crystal & symmetry & system & method & volume [Å³/atom] & measured \\
\hline
B1 YN & - & - & r2SCAN & 14.6 & volume = 14.50 Å³/atom (diffraction) \\
ScLuAl2O6 & P-3m1 & - & SevenNet-l3i5 (machine-learned potential) & 11.0 & - \\
Cs2MnTe2 & Ibam & -1.5% uniaxial strain along [010] & r2SCAN & 44.5 & unstrained Cs2MnTe2 (Ibam): volume = 43.20 Å³/atom (diffraction) \\
SnO2 & Fd-3m & - & r²SCAN+D3(BJ) & 28.3 & SnO2 (P42/mnm): volume = 11.91 Å³/atom (diffraction) \\
chalcopyrite MgSiN$_{2}$ & - & - & PBEsol & 10.6 & - \\
LiTaO3 & P4/mbm & - & SevenNet-l3i5+D3(BJ) (machine-learned potential) & 11.4 & LiTaO3 (R3c): volume = 10.56 Å³/atom (diffraction) \\
BiSbSe$_{2}$Te & R3m & - & PET-OMAD-S+D3(BJ) (machine-learned potential) & 27.2 & - \\
ordered W$_{0.5}$Mo$_{0.5}$ & Pmmm & (100) plane strained biaxially by -3% & PBEsol & 15.0 & - \\
lanthanum silver gallium oxide (La$_{4}$AgGaO$_{8}$) & C2/m & - & PBEsol & 14.6 & - \\
potassium scandium titanium oxide (KScTi$_{2}$O$_{6}$) & Pmm2 & pressurized to 15 GPa & SevenNet-l3i5 (machine-learned potential) & 11.2 & - \\
platinum iridium silicide (Pt$_{3}$IrSi$_{4}$) & Cm & -0.5% uniaxial strain parallel to [001] & r2SCAN & 14.8 & - \\
cesium nickel fluoride (Cs$_{3}$NiF$_{5}$) & P4/mbm & - & PBE & 23.4 & - \\